First-principles data

[PBEsol] Pb2ZrTiO6 [I4mm]: atomic volume = 13.3 Å3/atom
[PET-OMAD-S (machine-learned potential)] TlBiS2 [R-3m], at 1 GPa: atomic volume = 25.5 Å3/atom; vs experiment: TlBiS2 (R-3m) at ambient pressure: volume = 26.59 Å³/atom (295 K, diffraction)